{"formula": "ordered Mg₀.₅Hg₀.₅Se", "sg": "Pmn2₁", "xc": "r2SCAN", "BTE-calculated LTC along the a axis at 300 K using r2SCAN [W/m-K]": 1.17, "lattice thermal conductivity along the b axis at 300 K (BTE, r2SCAN) [W/m-K]": 0.50, "κ_L along c at 300 K (r2SCAN-BTE) [W/m-K]": 0.81, "phonon mean free path at 50% cumulative lattice thermal conductivity at 300 K (BTE, r2SCAN) [nm]": 8.5, "isotopically pure average lattice thermal conductivity at 300 K (r2SCAN, BTE) [W/m-K]": 0.84, "four-phonon scattering rate of heat-carrying phonons normalized to their total rate at 300 K (Boltzmann equation, r2SCAN functional) [%]": 36.0}
{"formula": "Al₁₁O₁₅N", "sg": "P1", "xc": "r2SCAN", "BTE-calculated LTC along the a axis at 300 K using r2SCAN [W/m-K]": 29.30, "lattice thermal conductivity along the b axis at 300 K (BTE, r2SCAN) [W/m-K]": 29.19, "κ_L along c at 300 K (r2SCAN-BTE) [W/m-K]": 27.02, "phonon mean free path at 50% cumulative lattice thermal conductivity at 300 K (BTE, r2SCAN) [nm]": 137.6, "isotopically pure average lattice thermal conductivity at 300 K (r2SCAN, BTE) [W/m-K]": 28.50, "four-phonon scattering rate of heat-carrying phonons normalized to their total rate at 300 K (Boltzmann equation, r2SCAN functional) [%]": 2.2}
{"formula": "Bi₂Se₂S", "sg": "R3̄m", "xc": "r2SCAN+rVV10", "BTE-calculated LTC along the a axis at 300 K using r2SCAN [W/m-K]": 3.06, "lattice thermal conductivity along the b axis at 300 K (BTE, r2SCAN) [W/m-K]": 3.06, "κ_L along c at 300 K (r2SCAN-BTE) [W/m-K]": 0.92, "phonon mean free path at 50% cumulative lattice thermal conductivity at 300 K (BTE, r2SCAN) [nm]": 33.9, "isotopically pure average lattice thermal conductivity at 300 K (r2SCAN, BTE) [W/m-K]": 2.35, "four-phonon scattering rate of heat-carrying phonons normalized to their total rate at 300 K (Boltzmann equation, r2SCAN functional) [%]": 8.0}
{"formula": "Ge2SeS", "sg": "Pmc21", "xc": "r2SCAN+D4", "BTE-calculated LTC along the a axis at 300 K using r2SCAN [W/m-K]": 9.67, "lattice thermal conductivity along the b axis at 300 K (BTE, r2SCAN) [W/m-K]": 3.47, "κ_L along c at 300 K (r2SCAN-BTE) [W/m-K]": 1.62, "four-phonon scattering rate of heat-carrying phonons normalized to their total rate at 300 K (Boltzmann equation, r2SCAN functional) [%]": 11.0, "phonon mean free path at 50% cumulative lattice thermal conductivity at 300 K (BTE, r2SCAN) [nm]": 29.5, "isotopically pure average lattice thermal conductivity at 300 K (r2SCAN, BTE) [W/m-K]": 5.15}
{"formula": "AlSiTe₃", "sg": "P3̄1m", "xc": "r2SCAN+D4", "BTE-calculated LTC along the a axis at 300 K using r2SCAN [W/m-K]": 6.55, "lattice thermal conductivity along the b axis at 300 K (BTE, r2SCAN) [W/m-K]": 6.55, "κ_L along c at 300 K (r2SCAN-BTE) [W/m-K]": 1.02, "four-phonon scattering rate of heat-carrying phonons normalized to their total rate at 300 K (Boltzmann equation, r2SCAN functional) [%]": 7.1, "phonon mean free path at 50% cumulative lattice thermal conductivity at 300 K (BTE, r2SCAN) [nm]": 56.4, "isotopically pure average lattice thermal conductivity at 300 K (r2SCAN, BTE) [W/m-K]": 4.84}
{"formula": "Hf₃SnO₈", "sg": "P2", "xc": "r2SCAN", "BTE-calculated LTC along the a axis at 300 K using r2SCAN [W/m-K]": 13.00, "lattice thermal conductivity along the b axis at 300 K (BTE, r2SCAN) [W/m-K]": 8.48, "κ_L along c at 300 K (r2SCAN-BTE) [W/m-K]": 12.73, "phonon mean free path at 50% cumulative lattice thermal conductivity at 300 K (BTE, r2SCAN) [nm]": 58.3, "isotopically pure average lattice thermal conductivity at 300 K (r2SCAN, BTE) [W/m-K]": 11.48, "four-phonon scattering rate of heat-carrying phonons normalized to their total rate at 300 K (Boltzmann equation, r2SCAN functional) [%]": 3.0}
{"formula": "Hg2SnGeP4", "sg": "I-4", "xc": "r2SCAN", "BTE-calculated LTC along the a axis at 300 K using r2SCAN [W/m-K]": 2.00, "lattice thermal conductivity along the b axis at 300 K (BTE, r2SCAN) [W/m-K]": 2.00, "κ_L along c at 300 K (r2SCAN-BTE) [W/m-K]": 1.97, "phonon mean free path at 50% cumulative lattice thermal conductivity at 300 K (BTE, r2SCAN) [nm]": 79.3, "isotopically pure average lattice thermal conductivity at 300 K (r2SCAN, BTE) [W/m-K]": 2.02, "four-phonon scattering rate of heat-carrying phonons normalized to their total rate at 300 K (Boltzmann equation, r2SCAN functional) [%]": 23.8}
{"formula": "CuBS2", "sg": "I-42d", "xc": "r2SCAN", "BTE-calculated LTC along the a axis at 300 K using r2SCAN [W/m-K]": 10.99, "lattice thermal conductivity along the b axis at 300 K (BTE, r2SCAN) [W/m-K]": 10.99, "κ_L along c at 300 K (r2SCAN-BTE) [W/m-K]": 12.80, "phonon mean free path at 50% cumulative lattice thermal conductivity at 300 K (BTE, r2SCAN) [nm]": 220.7, "isotopically pure average lattice thermal conductivity at 300 K (r2SCAN, BTE) [W/m-K]": 11.76, "four-phonon scattering rate of heat-carrying phonons normalized to their total rate at 300 K (Boltzmann equation, r2SCAN functional) [%]": 8.1}
{"formula": "4H-cadmium(II) bromide", "xc": "r2SCAN+rVV10", "BTE-calculated LTC along the a axis at 300 K using r2SCAN [W/m-K]": 2.33, "lattice thermal conductivity along the b axis at 300 K (BTE, r2SCAN) [W/m-K]": 2.33, "κ_L along c at 300 K (r2SCAN-BTE) [W/m-K]": 0.64, "phonon mean free path at 50% cumulative lattice thermal conductivity at 300 K (BTE, r2SCAN) [nm]": 16.2, "isotopically pure average lattice thermal conductivity at 300 K (r2SCAN, BTE) [W/m-K]": 1.77, "four-phonon scattering rate of heat-carrying phonons normalized to their total rate at 300 K (Boltzmann equation, r2SCAN functional) [%]": 11.1}
{"formula": "AgGaTeSe", "sg": "I212121", "xc": "r2SCAN+rVV10", "BTE-calculated LTC along the a axis at 300 K using r2SCAN [W/m-K]": 0.58, "lattice thermal conductivity along the b axis at 300 K (BTE, r2SCAN) [W/m-K]": 0.64, "κ_L along c at 300 K (r2SCAN-BTE) [W/m-K]": 0.58, "phonon mean free path at 50% cumulative lattice thermal conductivity at 300 K (BTE, r2SCAN) [nm]": 4.1, "isotopically pure average lattice thermal conductivity at 300 K (r2SCAN, BTE) [W/m-K]": 0.60, "four-phonon scattering rate of heat-carrying phonons normalized to their total rate at 300 K (Boltzmann equation, r2SCAN functional) [%]": 30.7}
{"formula": "Li₂PbGeS₄", "sg": "I4̄2m", "xc": "r2SCAN+rVV10", "BTE-calculated LTC along the a axis at 300 K using r2SCAN [W/m-K]": 0.95, "lattice thermal conductivity along the b axis at 300 K (BTE, r2SCAN) [W/m-K]": 0.95, "κ_L along c at 300 K (r2SCAN-BTE) [W/m-K]": 0.75, "phonon mean free path at 50% cumulative lattice thermal conductivity at 300 K (BTE, r2SCAN) [nm]": 1.7, "isotopically pure average lattice thermal conductivity at 300 K (r2SCAN, BTE) [W/m-K]": 0.90, "four-phonon scattering rate of heat-carrying phonons normalized to their total rate at 300 K (Boltzmann equation, r2SCAN functional) [%]": 32.6}
{"formula": "Tm6MnGe2S14", "sg": "P3", "xc": "r2SCAN", "remark": "without scattering by spins", "BTE-calculated LTC along the a axis at 300 K using r2SCAN [W/m-K]": 1.45, "lattice thermal conductivity along the b axis at 300 K (BTE, r2SCAN) [W/m-K]": 1.45, "κ_L along c at 300 K (r2SCAN-BTE) [W/m-K]": 1.92, "isotopically pure average lattice thermal conductivity at 300 K (r2SCAN, BTE) [W/m-K]": 1.61, "highest principal lattice thermal conductivity (LTC) at 300 K from an r2SCAN phonon BTE calculation [W/m-K]": 1.92}
{"formula": "LiAlTe2", "sg": "I-42d", "xc": "r2SCAN+rVV10", "BTE-calculated LTC along the a axis at 300 K using r2SCAN [W/m-K]": 5.61, "lattice thermal conductivity along the b axis at 300 K (BTE, r2SCAN) [W/m-K]": 5.61, "κ_L along c at 300 K (r2SCAN-BTE) [W/m-K]": 7.56, "phonon mean free path at 50% cumulative lattice thermal conductivity at 300 K (BTE, r2SCAN) [nm]": 78.9, "isotopically pure average lattice thermal conductivity at 300 K (r2SCAN, BTE) [W/m-K]": 6.52, "four-phonon scattering rate of heat-carrying phonons normalized to their total rate at 300 K (Boltzmann equation, r2SCAN functional) [%]": 15.4}
{"formula": "BiSnSbO₆", "sg": "P312", "xc": "r2SCAN", "BTE-calculated LTC along the a axis at 300 K using r2SCAN [W/m-K]": 6.51, "lattice thermal conductivity along the b axis at 300 K (BTE, r2SCAN) [W/m-K]": 6.51, "κ_L along c at 300 K (r2SCAN-BTE) [W/m-K]": 5.03, "phonon mean free path at 50% cumulative lattice thermal conductivity at 300 K (BTE, r2SCAN) [nm]": 23.0, "isotopically pure average lattice thermal conductivity at 300 K (r2SCAN, BTE) [W/m-K]": 6.05, "four-phonon scattering rate of heat-carrying phonons normalized to their total rate at 300 K (Boltzmann equation, r2SCAN functional) [%]": 8.9}
{"formula": "Ba₃ThTe₇", "sg": "Imm2", "xc": "r2SCAN+rVV10", "BTE-calculated LTC along the a axis at 300 K using r2SCAN [W/m-K]": 0.80, "lattice thermal conductivity along the b axis at 300 K (BTE, r2SCAN) [W/m-K]": 0.57, "κ_L along c at 300 K (r2SCAN-BTE) [W/m-K]": 0.65, "phonon mean free path at 50% cumulative lattice thermal conductivity at 300 K (BTE, r2SCAN) [nm]": 12.0, "isotopically pure average lattice thermal conductivity at 300 K (r2SCAN, BTE) [W/m-K]": 0.68, "four-phonon scattering rate of heat-carrying phonons normalized to their total rate at 300 K (Boltzmann equation, r2SCAN functional) [%]": 13.2}
{"formula": "Gd2Ti2O5S2", "sg": "I4/mmm", "xc": "r2SCAN", "remark": "without scattering by spins", "BTE-calculated LTC along the a axis at 300 K using r2SCAN [W/m-K]": 8.28, "lattice thermal conductivity along the b axis at 300 K (BTE, r2SCAN) [W/m-K]": 8.28, "κ_L along c at 300 K (r2SCAN-BTE) [W/m-K]": 2.98, "isotopically pure average lattice thermal conductivity at 300 K (r2SCAN, BTE) [W/m-K]": 6.55, "highest principal lattice thermal conductivity (LTC) at 300 K from an r2SCAN phonon BTE calculation [W/m-K]": 8.28}
{"formula": "zinc cyanamide", "sg": "I4̄2d", "xc": "r2SCAN+rVV10", "BTE-calculated LTC along the a axis at 300 K using r2SCAN [W/m-K]": 4.87, "lattice thermal conductivity along the b axis at 300 K (BTE, r2SCAN) [W/m-K]": 4.87, "κ_L along c at 300 K (r2SCAN-BTE) [W/m-K]": 6.23, "phonon mean free path at 50% cumulative lattice thermal conductivity at 300 K (BTE, r2SCAN) [nm]": 39.8, "isotopically pure average lattice thermal conductivity at 300 K (r2SCAN, BTE) [W/m-K]": 5.38, "four-phonon scattering rate of heat-carrying phonons normalized to their total rate at 300 K (Boltzmann equation, r2SCAN functional) [%]": 33.3}
{"formula": "CeGaSbO₆", "sg": "P312", "xc": "r2SCAN", "BTE-calculated LTC along the a axis at 300 K using r2SCAN [W/m-K]": 10.56, "lattice thermal conductivity along the b axis at 300 K (BTE, r2SCAN) [W/m-K]": 10.56, "κ_L along c at 300 K (r2SCAN-BTE) [W/m-K]": 9.58, "phonon mean free path at 50% cumulative lattice thermal conductivity at 300 K (BTE, r2SCAN) [nm]": 49.1, "isotopically pure average lattice thermal conductivity at 300 K (r2SCAN, BTE) [W/m-K]": 10.26, "four-phonon scattering rate of heat-carrying phonons normalized to their total rate at 300 K (Boltzmann equation, r2SCAN functional) [%]": 2.6}
{"formula": "chalcopyrite zinc tin phosphide", "xc": "r2SCAN", "BTE-calculated LTC along the a axis at 300 K using r2SCAN [W/m-K]": 37.75, "lattice thermal conductivity along the b axis at 300 K (BTE, r2SCAN) [W/m-K]": 37.75, "κ_L along c at 300 K (r2SCAN-BTE) [W/m-K]": 38.78, "phonon mean free path at 50% cumulative lattice thermal conductivity at 300 K (BTE, r2SCAN) [nm]": 406.8, "isotopically pure average lattice thermal conductivity at 300 K (r2SCAN, BTE) [W/m-K]": 43.48, "four-phonon scattering rate of heat-carrying phonons normalized to their total rate at 300 K (Boltzmann equation, r2SCAN functional) [%]": 14.7, "measured": "thermal conductivity = 4.2 W/(m K) (polycrystal, 300 K, flash thermal diffusivity)"}
{"formula": "V₂OF₅", "sg": "P1", "xc": "r2SCAN", "remark": "without scattering by spins", "BTE-calculated LTC along the a axis at 300 K using r2SCAN [W/m-K]": 5.42, "lattice thermal conductivity along the b axis at 300 K (BTE, r2SCAN) [W/m-K]": 5.75, "κ_L along c at 300 K (r2SCAN-BTE) [W/m-K]": 7.10, "isotopically pure average lattice thermal conductivity at 300 K (r2SCAN, BTE) [W/m-K]": 6.37, "highest principal lattice thermal conductivity (LTC) at 300 K from an r2SCAN phonon BTE calculation [W/m-K]": 7.93}
{"formula": "sodium trititanate", "sg": "P2₁/m", "xc": "r2SCAN", "BTE-calculated LTC along the a axis at 300 K using r2SCAN [W/m-K]": 1.48, "lattice thermal conductivity along the b axis at 300 K (BTE, r2SCAN) [W/m-K]": 2.84, "κ_L along c at 300 K (r2SCAN-BTE) [W/m-K]": 2.01, "phonon mean free path at 50% cumulative lattice thermal conductivity at 300 K (BTE, r2SCAN) [nm]": 5.2, "isotopically pure average lattice thermal conductivity at 300 K (r2SCAN, BTE) [W/m-K]": 2.09, "four-phonon scattering rate of heat-carrying phonons normalized to their total rate at 300 K (Boltzmann equation, r2SCAN functional) [%]": 17.6}
{"formula": "SrSiTeO₆", "sg": "P312", "xc": "r2SCAN", "BTE-calculated LTC along the a axis at 300 K using r2SCAN [W/m-K]": 12.84, "lattice thermal conductivity along the b axis at 300 K (BTE, r2SCAN) [W/m-K]": 12.84, "κ_L along c at 300 K (r2SCAN-BTE) [W/m-K]": 6.29, "phonon mean free path at 50% cumulative lattice thermal conductivity at 300 K (BTE, r2SCAN) [nm]": 34.9, "isotopically pure average lattice thermal conductivity at 300 K (r2SCAN, BTE) [W/m-K]": 10.79, "four-phonon scattering rate of heat-carrying phonons normalized to their total rate at 300 K (Boltzmann equation, r2SCAN functional) [%]": 5.2}
{"formula": "InSe3", "sg": "P1", "xc": "r2SCAN+rVV10", "BTE-calculated LTC along the a axis at 300 K using r2SCAN [W/m-K]": 2.05, "lattice thermal conductivity along the b axis at 300 K (BTE, r2SCAN) [W/m-K]": 0.59, "κ_L along c at 300 K (r2SCAN-BTE) [W/m-K]": 0.87, "phonon mean free path at 50% cumulative lattice thermal conductivity at 300 K (BTE, r2SCAN) [nm]": 14.3, "four-phonon scattering rate of heat-carrying phonons normalized to their total rate at 300 K (Boltzmann equation, r2SCAN functional) [%]": 11.6, "largest principal value of the lattice thermal conductivity tensor at 300 K from r²SCAN with van der Waals interactions [W/m-K]": 2.0}
{"formula": "Ba₂CaUO₆", "sg": "P2₁/c", "xc": "r2SCAN", "BTE-calculated LTC along the a axis at 300 K using r2SCAN [W/m-K]": 1.65, "lattice thermal conductivity along the b axis at 300 K (BTE, r2SCAN) [W/m-K]": 1.56, "κ_L along c at 300 K (r2SCAN-BTE) [W/m-K]": 1.53, "phonon mean free path at 50% cumulative lattice thermal conductivity at 300 K (BTE, r2SCAN) [nm]": 11.8, "isotopically pure average lattice thermal conductivity at 300 K (r2SCAN, BTE) [W/m-K]": 1.56, "four-phonon scattering rate of heat-carrying phonons normalized to their total rate at 300 K (Boltzmann equation, r2SCAN functional) [%]": 22.2}